First-principles data

crystal, symmetry, system, functional, remark, formation energy [eV/atom], experiment
TaVCSe2, P3m1, -, RPA@r2SCAN, -, -0.79, -
Mg2Sb2S4BrCl, Cm, -, vdW-DF3-opt1, -, -1.13, -
Mg4AuAl, I422, -, GGA-PBEsol, -, -0.24, -
ZnThN2, Pmmn, -, r²SCAN, -, -1.03, -
ZnHgO2, R-3m, -, HSE, -, -0.82, -
BaRa3F8, Pm-3m, -, r²SCAN, -, -4.10, -
GaAlAs2, P2_1/m, -, PET-OMAD-S (machine-learned potential), -, -0.19, -
VTiSiGe3, C2, -, GGA-PBEsol, -, -0.42, -
MnSnF6, R-3, -, BLYP, not the ground state; doubtful: it includes the strain energy of another functional's geometry, -2.51, -
MgVCl6, R-3, -, MACE-MPA-0 (machine-learned potential), -, -1.43, -
InGa4AsP4, R3m, -, r²SCAN, -, -0.46, -
Sr3ZnCuO5, Imm2, -, MACE-MPA-0 (machine-learned potential), -, -2.16, -
Rh2PdAuNi4Ge4, I4mm, -, LDA, doubtful: it includes the strain energy of another functional's geometry, -0.40, -
B4NP2As, Pmm2, -, RPA@r2SCAN, -, -0.22, -
Mg5TeSe4, Immm, -, WC, doubtful: it includes the strain energy of another functional's geometry, -1.18, -
alpha-quartz GeO2, P3_121, -, r²SCAN, -, -1.76, "formation enthalpy = -550 kJ/mol (298 K, thermochemical tables)"
KBaSF, P4/nmm, -, r2SCAN+D4, -, -2.57, -
Hf2PdSi2, Immm, -, PET-OMat-S (machine-learned potential), -, -0.85, -
BaSrPdZn, R3m, -, GGA-PBEsol, -, -0.42, -
SnGe2Si7, R3m, -, LDA, doubtful: it includes the strain energy of another functional's geometry, 0.06, -
GaAl2PBi2, P3m1, -, LDA, doubtful: it includes the strain energy of another functional's geometry, 0.00, -
Ga3Al2As4Sb, Imm2, -, r²SCAN, -, -0.45, -
Ba3In2O5Se, P4/mmm, -, r²SCAN, -, -2.34, -
Ga3BN2P2, P-4m2, -, HSE, -, -0.33, -
CdBe7S5Se3, P3m1, -, GAM, -, -0.33, -
hexagonal GaS, -, initial structure: P63/mmc, PBEsol+D3(BJ), -, -0.84, formation enthalpy = -209.2 kJ/mol (298.15 K)
InCdF3, Pm-3m, -, HSE, -, -2.01, -
AlBAsSb, Pmm2, -, SCAN, -, 0.12, -
Sc2ZrTiAg8, I4/mmm, -, r²SCAN, -, -0.16, -
Ti2CrN, P-3m1, -, r²SCAN, -, -0.89, -
PtPd2In, P4/mmm, -, GGA-PBEsol, -, -0.42, -
TaNb3, P4/nmm, -, SevenNet-0 (machine-learned potential), -, -0.01, -